DFT results

crystal	space group	system	theory	remark	result	measured
Li2ScTaTe4	P2/m	-	PBE	-	density 6.398 g/cm³; mean distance to the nearest neighbour 2.875 Å; lattice constant a 6.962 Å; lattice constant b 3.984 Å; lattice constant c 7.019 Å; β of the conventional cell 90.15 °	-
zinc-blende Si0.5Sn0.5	-	under uniaxial strain of -1% in the [111] direction	PBE	without LO-TO splitting	highest zone-center phonon frequency 339 cm⁻¹	-
Mn6SnBi	P-6m2	-	PET-OMat-S (machine-learned potential)	-	lowest optical phonon at the zone centre (negative if imaginary) 104.1 cm⁻¹	-
InBeP	P4/nmm	-	r²SCAN	-	density of states within about 0.2 eV of the Fermi level 0.187 states/eV per atom	-
GeSn2SSe2	P3m1	-	r2SCAN+rVV10	-	formation energy -0.4 eV per atom	-
SnTiSe4	I-4	-	GLLB-SC	-	hole mass (harmonic mean over directions) 0.717 m_e	-
In2GaAlO6	P-6m2	under uniaxial strain of +1.5% in the [11-20] direction	LDA	-	volume 11 Å³ per atom	-
SnPb2SiGe4	Amm2	+1.5% biaxial strain in the (010) plane	PBEsol	doubtful: the average over energy may be far from the value at the Fermi level itself, and can even change the other way	density of states within about 0.2 eV of the Fermi level 0.120 states/eV per atom	-
PbSnCSe	R3m	-	LDA	-	formation energy 0.6 eV per atom	-
Cu	Fm-3m	-	PBE+D3(BJ)	-	bulk modulus 168 GPa	bulk modulus = 140 GPa (cold-drawn)
AuCuCl2	P3m1	-	PBE	-	volume 22 Å³ per atom	-
hexagonal Na3Sb	-	biaxial ε∥ = -0.8%, (0001) plane	PBEsol	-	volume 29 Å³ per atom	unstrained Na3Sb (P63/mmc): volume = 29.48 Å³/atom (diffraction)
Ge2ZrTiO6	Pmm2	-	r²SCAN	-	volume 13 Å³ per atom	-
CoPt2NiSi4	Pm	-	MACE-MPA-0 (machine-learned potential)	without LO-TO splitting	highest zone-center phonon frequency 391 cm⁻¹	-
Ca4Fe9O17	C2	-	PBE+U	-	net magnetic moment 0.5 μB per atom	-
ZrSSe	P-6m2	-	PBE+D3(BJ)	-	density 4.921 g/cm³; mean distance to the nearest neighbour 2.636 Å; lattice constant a 3.594 Å; lattice constant c 12.20 Å; mean distance from the Zr site to its 6 nearest neighbours 2.636 Å	-
Zr2SnPtS8	C2/m	C2/m ordered phase, 33% dissimilar pairs	revPBE	doubtful: it includes the strain energy of another functional's geometry	formation energy -0.9 eV per atom	-
CuAlTi2O6	R3	biaxial ε∥ = -2.25%, (0001) plane	HSE06	-	calculated band gap 2.2 eV	-
lambda-MnO2	-	-	r²SCAN	doubtful: it includes the strain energy of another functional's geometry	formation energy -1.9 eV per atom	MnO2 (pyrolusite, P42/mnm): formation enthalpy = -1.7966 eV/atom (298 K)
YInS2Cl2	-	free-standing 2D crystal	PBEsol	doubtful	electron affinity 4.2 eV	-
rhombohedral As	-	-	PBE	-	volume 23 Å³ per atom	volume = 21.30 Å³/atom (4 K, diffraction)
GeBi3SbTe7	P3m1	-	PBEsol	-	mean electron effective mass 0.11 electron masses	-
HgZn7SeTe7	Pm	-	PET-OMat-S (machine-learned potential)	without LO-TO splitting	highest zone-center phonon frequency 190 cm⁻¹	-
Li2SbNbO6	R-3	-	MACE-MPA-0 (machine-learned potential)	-	bulk modulus 132 GPa	-